{"formula": "HfTaTe4", "sg": "P2/m", "xc": "r2SCAN+D3(BJ)", "a-axis length [Å]": 6.615, "unit cell dimension b [Å]": 3.813, "c-axis length [Å]": 6.798, "density ρ [g/cc]": 8.423, "mean nearest-neighbor separation [Å]": 2.817, "β (conventional cell) [degrees]": 90.10}
{"formula": "WMoS2Se2", "sg": "P-6m2", "case": "vanadium dopant on a molybdenum site, 1 in 4", "xc": "PBE+D3(BJ)", "a-axis length [Å]": 3.211, "c-axis length [Å]": 12.38, "mean dopant-site bond length (CN = 6) [Å]": 2.467, "volumetric strain based on volume per atom [%]": -0.656}
{"formula": "CoV2O6", "sg": "C2/m", "xc": "DFT-PBEsol", "a-axis length [Å]": 9.827, "unit cell dimension b [Å]": 3.260, "c-axis length [Å]": 6.963, "experimental value": "a = 9.253, b = 3.504, c = 6.62 Å (300 K, neutron powder diffraction, on the paper's own axes)"}
{"formula": "delta-NbN", "xc": "DFT-PBEsol", "a-axis length [Å]": 4.377, "density ρ [g/cc]": 8.468, "mean nearest-neighbor separation [Å]": 2.189, "average distance d_avg from Nb to the 6 nearest atoms [Å]": 2.189, "experimental value": "a = 4.41 Å (NaCl type (B1)), density 8.47 g/cm³ (δ, cubic, B1 (rock-salt), calculated from X-ray lattice constants)"}
{"formula": "Ti2CoAl3", "sg": "Pmm2", "case": "gallium dopant on an aluminum site (site 5 of 6), 16.7% Ga", "xc": "DFT-PBEsol", "a-axis length [Å]": 3.794, "unit cell dimension b [Å]": 3.895, "c-axis length [Å]": 11.64, "mean dopant-site bond length (CN = 12) [Å]": 2.685, "volumetric strain based on volume per atom [%]": -0.667}
{"formula": "LiSrTiH6", "sg": "F-43m", "xc": "DFT-PBEsol", "a-axis length [Å]": 7.567}
{"formula": "Ag5CdSn2", "sg": "Pmm2", "case": "zinc dopant on a cadmium site, 1 in 4", "xc": "DFT-PBEsol", "a-axis length [Å]": 4.737, "unit cell dimension b [Å]": 6.004, "c-axis length [Å]": 5.229, "mean dopant-site bond length (CN = 12) [Å]": 2.956, "volumetric strain based on volume per atom [%]": -0.985}
{"formula": "Sc2In2AlN5", "sg": "R3m", "case": "cadmium dopant on an aluminum site, 1 in 4", "xc": "DFT-PBEsol", "a-axis length [Å]": 3.186, "c-axis length [Å]": 38.74, "mean dopant-site bond length (CN = 6) [Å]": 2.297, "volumetric strain based on volume per atom [%]": 2.049}
{"formula": "Mg2ZnO3", "sg": "I4/mmm", "case": "nitrogen dopant on an oxygen site (next to 2 Mg and 4 Zn), under +0.75% of biaxial strain in the (001) plane, 6.67% N", "xc": "DFT-PBEsol", "a-axis length [Å]": 3.019, "c-axis length [Å]": 12.67, "mean dopant-site bond length (CN = 6) [Å]": 2.094, "volumetric strain based on volume per atom [%]": 0.564}
{"formula": "HfZr2N3", "sg": "P-3m1", "xc": "DFT-PBEsol", "a-axis length [Å]": 3.205, "c-axis length [Å]": 7.868}
{"formula": "MgZnSn2O6", "sg": "R3", "case": "Al substituting for Zn, 1 in 4", "xc": "DFT-PBEsol", "a-axis length [Å]": 5.292, "c-axis length [Å]": 14.03, "mean dopant-site bond length (CN = 3) [Å]": 1.930, "volumetric strain based on volume per atom [%]": -0.342}
{"formula": "Cu2Al3", "sg": "P-3m1", "case": "tin dopant on an aluminum site (11-fold site), 5.56% Sn", "xc": "DFT-PBE", "a-axis length [Å]": 4.169, "c-axis length [Å]": 5.129, "mean dopant-site bond length (CN = 11) [Å]": 2.862, "volumetric strain based on volume per atom [%]": 2.507}